Computed values

Crystal & Space group & Case & Functional & Result & measured \\
\hline
TbRhSi3 & I4mm & - & PBE & density of states within about 0.2 eV of the Fermi level 1.061 states/eV per atom; spin polarisation near the Fermi level -72.70 %; largest spin moment on one atom 5.679 μB & - \\
beta-Li3PO4 & - & uniaxial strain ∥ [001]: +2.4% & rSCAN & hole mass (harmonic mean over directions) 3.424 m_e & - \\
rock-salt CsCl & - & +2% strain along the [110] axis, no transverse cell relaxation & revPBE+D3 & energy relative to the unstrained cell 1.393 meV/atom; uniaxial stress, positive in tension 0.461 GPa & - \\
RuCo & #166 & - & PBEsol & density of states within about 0.4 eV of the Fermi level 1.377 states/eV per atom; largest spin moment on one atom 1.025 μB & - \\
α-Cs3Sb2Cl9 & P321 & - & r²SCAN & hole mass (harmonic mean over directions) 0.860 m_e & - \\
SnCdSe2 & - & sheet, on the lattice of SnGeSe2 & PBEsol & calculated band gap 0.00 eV & - \\
GeSi5N8 & #6 & under biaxial strain of +3% in the (001) plane, other dimensions fixed & MACE-MPA-0 (machine-learned potential) & energy relative to the unstrained cell 30.25 meV/atom; mean in-plane stress, positive in tension 13.64 GPa & - \\
GeSi3O8 & #12 & biaxially strained by +2% in the (010) plane & r²SCAN & lattice constant a 8.636 Å; lattice constant b 5.400 Å; lattice constant c 4.329 Å; density 4.686 g/cm³; mean distance to the nearest neighbour 1.771 Å; shortest distance from Ge to its first shell of neighbours 1.852 Å & - \\
GeO2 & #15 & biaxially strained by +0.8% in the (001) plane & PBE & energy relative to the unstrained cell 0.187 meV/atom; mean in-plane stress, positive in tension 0.542 GPa & - \\
HfZrS2Se2 & #6 & uniaxial strain ∥ [010]: +2.4% & PBE+D3(BJ) & volume 23.3 Å³/atom & - \\
Cd2SeTe & #160 & - & bond-order (force field) & volume 30.7 Å³/atom & - \\
Pb2RuNbO6 & I4/m & - & r²SCAN & calculated band gap 0.00 eV & - \\
ZrSiO4 & P21 & - & rigid-ion Morse (force field) & volume 10.2 Å³/atom & ZrSiO4 (I41/amd): volume 10.93 Å³/atom (diffraction) \\
SrCa3Zn2N4 & #38 & - & RPBE+D3+SOC & calculated smallest direct gap 0.946 eV & - \\
Fe7Co & #229 & biaxially strained by +1% in the (001) plane & r²SCAN & net moment 2.52 μB/atom & - \\
ScInAl2N4 & #6 & biaxially strained by +0.5% in the (100) plane & SevenNet-l3i5+D3(BJ) (machine-learned potential) & energy relative to the unstrained cell 0.538 meV/atom; mean in-plane stress, positive in tension 1.380 GPa & - \\